According to hybrid DFT (HSE06), Cr3FeMn4F20 (#2) has a net magnetization of 0.86 μB/atom.
According to DFT (r2SCAN), AlInLa2O6 (#148) has an average volume per atom of 12.4 Å³/atom.
According to DFT (r2SCAN), BaP2N4 (#182) has an enthalpy of formation of -0.98 eV atom⁻¹.
According to r2SCAN+U, calcite-type NiCO3 has an average volume per atom of 9.0 Å³/atom. As measured, it has a volume of 9.05 Å³/atom (diffraction).